PrPdTl (P-62m): calculated and measured properties

Volume. Calculations give 23.96 Å³/atom with r²SCAN. In the lab it is 23.27 Å³/atom (diffraction).